Formula & Symmetry & System & Method & Remark & Result & expt. \\
\hline
monoclinic Cd₄S₃Te & C2/m & - & DFT-PBEsol & - & volume 21.7 Å³/atom & - \\
tetragonal LiSbO₂ & P4/nmm & - & rev-vdW-DF2 & - & me* 0.24 m_0 & - \\
rhombohedral CrFrTe₂ & R3̄m & using the FrCrSe₂ cell parameters & DFT (r2SCAN) & - & C44 51.17 GPa; maximum local spin moment 3.146 μ_B; polycrystalline Poisson's ratio ν (Hill average) 0.319; isotropic aggregate VP 3.998 km/s; transverse acoustic velocity vT in polycrystalline form 2.061 km/s; θD^el 228.3 K & - \\
orthorhombic CuSrO₂ & Cmmm & - & hybrid DFT (HSE06) & without LO-TO splitting & highest-frequency Γ mode without LO–TO splitting 538 cm⁻¹ & CuSrO2 (Cmcm): highest zone-centre phonon 580 cm⁻¹ (single crystal, polarized far-infrared reflectivity fit) \\
monoclinic BiTeS & C2/m & (001)-plane biaxial strain: +1% & hybrid DFT (HSE06) & - & calculated energy gap 0.00 eV & - \\
tetragonal Ag₆CaGe₂ & P4/mmm & - & MACE-MPA-0 (machine-learned potential) & - & enthalpy of formation -0.16 eV per atom & - \\
tetragonal CuHgTa & P4/nmm & - & DFT-PBEsol & - & N(E) within ~0.2 eV of EF 0.566 states/eV per atom & - \\
GaNbF8 & Cmmm & - & HSE06+D3 & - & density 4.030 g/cc; mean distance to the closest neighbouring atom 1.842 Å; length of lattice vector a 5.700 Å; cell parameter along the c axis 5.641 Å; average distance from the Ga site to its 6 nearest neighbors 1.967 Å & - \\
tetragonal Al₄As₃Sb & I4̄2m & - & MACE-MPA-0+D3(BJ) (machine-learned potential) & - & enthalpy of formation -0.32 eV per atom & - \\
hexagonal Sn₂NiPdLa₂ & P6̄m2 & - & PET-OMat-S (machine-learned potential) & doubtful: it relaxed to a cell whose proportions differ from the given one's by over 8% & lowest zone-centre optic mode frequency (negative when imaginary) -43.54 cm⁻¹ & - \\
trigonal Ta₅HfC₃Ge₃ & P3m1 & - & DFT (r2SCAN) & - & density 10.73 g/cc; mean distance to the closest neighbouring atom 2.237 Å; length of lattice vector a 3.220 Å; cell parameter along the c axis 23.04 Å; average distance from the Hf site to its 10 nearest neighbors 3.065 Å & - \\
trigonal NbHf₂Se₂Te₄ & P3m1 & (0001)-plane biaxial strain: +3% & r2SCAN+D3(BJ) & - & volume 28.6 Å³/atom & - \\
rhombohedral Li₂HCl & R3̄m & (0001)-plane biaxial strain: +3% & SCAN & - & orientationally averaged effective hole mass (harmonic average) 0.894 m_0; ΔE vs. the undeformed cell 4.421 meV/atom; mean biaxial stress (tension positive) 2.415 GPa & - \\
monoclinic AlLaPbS₄ & P2₁/m & - & DFT (r2SCAN) & - & average distance from the Pb site to its 8 nearest neighbors 3.173 Å & - \\
tetragonal Al₄RhCuMo₁₀ & I4̄2m & - & DFT-PBEsol & - & calculated energy gap 0.00 eV & - \\
Sn2Pb2SeTe3 & Cmmm & - & DFT (r2SCAN) & - & density 7.142 g/cc; mean distance to the closest neighbouring atom 3.144 Å; length of lattice vector a 9.017 Å; lattice parameter b 12.72 Å; cell parameter along the c axis 4.514 Å; average distance from the Pb site to its 6 nearest neighbors 3.188 Å & - \\
4H-Ge & - & shear strain of +1.5% between the [112̄0] and [11̄00] directions & hybrid DFT (HSE06) & - & calculated energy gap 0.47 eV & - \\
orthorhombic TiWHf₂O₈ & C222 & - & DFT (LDA) & - & N(E) within ~0.4 eV of EF 0.461 states/eV per atom; spin polarization P close to the Fermi level 39.00 %; maximum local spin moment 0.909 μ_B & - \\
tetragonal WTiRb₂N₄ & I4̄ & (001)-plane biaxial strain: +2% & SCAN+rVV10 & - & orientationally averaged effective hole mass (harmonic average) 0.703 m_0 & - \\
hexagonal Lu₃O & P6₃/mcm & - & DFT (r2SCAN) & - & compression modulus 76 GPa & - \\
In2PAs & Pm & - & GFN1-xTB (tight binding) & - & volume 27.3 Å³/atom & - \\
orthorhombic Al₂Ni₃Co & Pmmm & parallel spin configuration & DFT (r2SCAN) & - & maximum local spin moment 1.872 μ_B & - \\
trigonal In₆P₃BiSb₂ & P3m1 & - & PET-MAD-S 1.6 (machine-learned potential) & - & polycrystalline shear modulus in the Voigt-Reuss-Hill approximation 22.13 GPa; aggregate Young's modulus Y (VRH) 57.76 GPa; C11 80.50 GPa; C12 33.32 GPa; C13 30.98 GPa; C33 93.50 GPa & - \\
orthorhombic Zn₄CaBaAs₄ & Cmmm & - & DFT-PBEsol & - & reflectivity at 589 nm 49.49 %; optical constant n at 589 nm 5.088; extinction coefficient k at 589 nm 1.798; optical constant n at 193 nm 0.891; extinction coefficient k at 193 nm 2.297 & - \\
rhombohedral HfSn₂SiO₆ & R3 & - & DFT (LDA) & doubtful: it includes the strain energy of another functional's geometry & enthalpy of formation -2.57 eV per atom & - \\
orthorhombic Cd₃STe₂ & Imm2 & using the Hg₃STe₂ cell parameters & hybrid DFT (HSE06) & - & calculated lowest direct bandgap 1.417 eV & - \\
monoclinic Pd₂BaS₄ & P2₁/m & - & hybrid DFT (HSE06) & - & length of lattice vector a 6.703 Å; lattice parameter b 6.821 Å; cell parameter along the c axis 7.278 Å; density 5.060 g/cc; mean distance to the closest neighbouring atom 2.370 Å; β (conventional cell) 109.3 deg & - \\
TiVPd4 & C2/m & - & DFT-PBEsol & - & volume 14.3 Å³/atom & - \\
murdochite-type MnMg₆O₈ & - & +0.5% [001] uniaxial strain & DFT (LDA) & - & net magnetization 0.20 μB per atom & - \\
monoclinic MnCu₂SiS₃Se & Cm & under an applied pressure of 7.5 GPa & hybrid DFT (HSE06) & - & calculated energy gap 2.25 eV & - \\
ZrGeO4 & C2/m & - & hybrid DFT (HSE06) & - & onset energy of strong light absorption (abs. coeff. 10/μm) 6.291 eV; reflectivity at 589 nm 9.499 %; optical constant n at 589 nm 1.891; extinction coefficient k at 589 nm 0.000; optical constant n at 193 nm 2.511; extinction coefficient k at 193 nm 0.223 & - \\
orthorhombic PtRh₂Sr₂ & Immm & - & DFT-PBEsol & - & volume 21.9 Å³/atom & - \\